Ba2AlGa3Te8 in P-42m; HISS; transverse sound velocity v<sub>t</sub> of the polycrystalline aggregate 1.662 km s⁻¹; Debye temperature from elastic constants 167.4 K
ReGa in P213; MS1; formation energy per atom 0.15 eV atom⁻¹
NaCl-type gallium(III) nitride; GFN1-xTB (tight binding); cell volume per atom 11.0 Å³/atom; vs observed: GaN (P63mc): volume 11.52 Å³/atom (diffraction)
scheelite-type calcium molybdate in I4<sub>1</sub>/a, +1% (110) biaxial strain; r2SCAN; lattice constant c 11.50 Å; density 4.221 g/cm^3; average nearest-neighbour interatomic distance 1.889 Å; smallest first-neighbour distance of molybdenum 1.775 Å; longest Mo bond length in the first coordination shell 1.780 Å; strain perpendicular to the (110) plane -0.752 %; vs observed: unstrained CaMoO4 (scheelite, I41/a): a = 5.226, c = 11.43 Å (298 K, X-ray diffraction); unstrained CaMoO4 (tetragonal 4/m, I41/a): density 4255 kg/m³, or 4.255 g/cm³ (single crystal)
Ag2In2SSe3 in C2; r2SCAN; m<sub>e</sub>* 0.08 mₑ
CaRuGa2 in P4/mmm; PET-OMAD-S (machine-learned potential) (remark: without LO-TO splitting); highest-frequency Γ mode without LO–TO splitting 217 cm-1
Na<sub>2</sub>RbP in Fm-3m; r2SCAN; formation energy per atom -0.36 eV atom⁻¹
AlMoTi<sub>4</sub> in P4/mmm, using the V<sub>4</sub>MoAl cell parameters; r2SCAN; theoretical electronic band gap 0.00 eV